First-principles data

Within PBE, tetragonal Mg3Cd2O5 (space group I4/mmm, #139) (ε_biax = +2.4% in the (100) plane, all other strains zero) is found to have a conduction-band effective mass of 0.22 m0.

Within PBE, W3ReSe8 (space group P-6m2) (at 6 GPa) is found to have a computed E_gap of 0.00 eV.

Measurements on PbSe (Fm-3m) find a band gap of 0.28 eV (300 K). rock-salt PbSe (space group Fm-3m) was studied in B3PW91, where its computed E_gap equals 1.11 eV.

Within rVV10, tetragonal PbCdTe2 (space group P4/mmm, #123) is found to have an enthalpy of formation of -0.30 eV per atom.

An atomically thin sheet of SbVSe4 (ΔL/L0 = +1.6% along the in-plane direction orthogonal to a shortest lattice vector, other dimensions clamped) was studied in PBE, where its WF equals 5.35 eV.

Within PBEsol, CdIn (space group Pmmn) (-4.5% biaxial strain in the (001) plane, other dimensions held) (remark: doubtful) is found to have a mean Fermi velocity ⟨vF⟩ of 12.46 10⁵ m/s and a ΔE vs. the undeformed cell of 40.84 meV/atom.

cubic RbCaHfNbO6 (space group F-43m, #216) was studied in PBEsol, where its conduction-band effective mass equals 0.49 m0.

monoclinic Bi2Sb2As3Br3 (space group Cm, #8) (under uniaxial strain of -3.6% in the [010] direction, other dimensions fixed) was studied in LDA, where its DOS within ~0.2 eV of EF equals 0.280 states/eV per atom.

orthorhombic Mo3WSe8 (space group Pmm2, #25) was studied in PBE+D3(BJ), where its mean atomic volume equals 19.7 Å³/atom.

Within GLLB-SC, orthorhombic Zn4SSe2Te (space group Pmm2, #25) (+1% strain applied along the [100] axis) is found to have a computed lowest direct band-gap energy E_dir of 1.995 eV.

Within rSCAN, cubic RbO (space group F-43m, #216) (remark: doubtful: it includes the strain energy of another functional's geometry) is found to have a relative energy vs. the P-62m polymorph of 845.0 meV/atom.

Ta2S5 (space group Cmmm) (at 1.5 GPa) was studied in PET-OMAD-S (machine-learned potential), where its mean atomic volume equals 23.4 Å³/atom.

An atomically thin sheet of MoTe2 (under an in-plane biaxial strain of +0.5%) was studied in PBEsol, where its ΔE vs. the undeformed cell equals 0.460 meV/atom and its average in-plane stress σ2D (+ tensile, − compressive) equals 0.544 N/m.

Within PBEsol, orthorhombic Pb4SSe3 (space group Imma, #74) is found to have a calculated density of 8.288 g/cm^3, an average nearest-neighbor distance of 2.987 angstrom, a unit-cell edge length a of 6.010 angstrom, a lattice parameter b of 6.010 angstrom and a lattice parameter c of 24.36 angstrom.

When YFeO3 (Pnma) is measured, the volume is 11.19 Å³/atom (diffraction). Within PBE+U, cubic YFeO3 (space group Pm-3m, #221) (remark: doubtful) is found to have a mean atomic volume of 11.8 Å³/atom.

Within PBEsol, orthorhombic LaZrNO2 (space group Pmma, #51) is found to have a conduction-band effective mass of 0.51 m0.

Within SevenNet-0 (machine-learned potential), rhombohedral MgZnGe2O6 (space group R3, #146) (-0.8% strain applied along the [0001] axis) is found to have a mean atomic volume of 10.2 Å³/atom.

Within PET-OMAD-S (machine-learned potential), orthorhombic Ta2VC3 (space group Immm, #71) is found to have a B0 of 295 GPa.

Within PBE, orthorhombic SnGe3O8 (space group Pmmm, #47) (-3% (001) biaxial strain) is found to have a conduction-band effective mass of 0.23 m0.

orthorhombic Ti2TaNbRu4 (space group Pmmm, #47) was studied in r2SCAN, where its mean atomic volume equals 15.0 Å³/atom.

Within PBE, Ta3Nb5N8 (space group Imm2) (-2.4% uniaxial strain along [001]) is found to have a mean atomic volume of 10.6 Å³/atom.

Experiment gives InN (F-43m) a highest zone-centre phonon of 457 cm⁻¹ (film, Raman scattering). InN was studied in PBEsol (remark: without LO-TO splitting), where its highest Γ-point phonon frequency equals 560 cm^-1.

monoclinic TaNb3N4 (space group Pm, #6) (-0.5% strain applied along the [010] axis) was studied in PBE, where its unit-cell edge length a equals 5.665 angstrom, its lattice parameter b equals 3.208 angstrom, its lattice parameter c equals 5.742 angstrom, its calculated density equals 8.206 g/cm^3 and its average nearest-neighbor distance equals 2.052 angstrom.

Within PET-OMAD-S (machine-learned potential), Pb3SnS4 (space group P4/mmm) is found to have a mean atomic volume of 25.2 Å³/atom.

Within PBE+D3, trigonal Sn3SiO8 (space group P3m1, #156) is found to have a computed E_gap of 1.71 eV.

Ga2TeSe (space group P63mc) was studied in r2SCAN+D3(BJ), where its enthalpy of formation equals -0.52 eV per atom.

trigonal InGaP2 (space group P3m1, #156) (P3m1 atomic arrangement with 12% mixed pairs) was studied in revPBE+D3(BJ) (remark: doubtful: it includes the strain energy of another functional's geometry), where its configurational energy relative to the ordered P3m1 structure containing 25% unlike pairs equals 0.312 meV/atom.

Within PBE+U, tetragonal IrCr2O6 (space group P4_2/mnm, #136) is found to have a net spin moment of 0.57 μB per atom.

Mn3Cu3Sn2 (space group P-6m2) was studied in PBE, where its enthalpy of formation equals 0.12 eV per atom.

Within HSEsol, a sheet of Hf2SnS6 is found to have a computed lowest direct band-gap energy E_dir of 2.386 eV.

Measurements on unstrained MgCl2 (R-3m) find a band gap of 9.2 eV. alpha-MgCl2 (space group R-3m, #166) (ε_biax = +2.4% in the (0001) plane, all other strains zero) was studied in HSE06@PBE, where its computed lowest direct band-gap energy E_dir equals 6.655 eV.

tetragonal SmRhIn5 (space group P4/mmm, #123) was studied in PBEsol, where its net spin moment equals 0.82 μB per atom.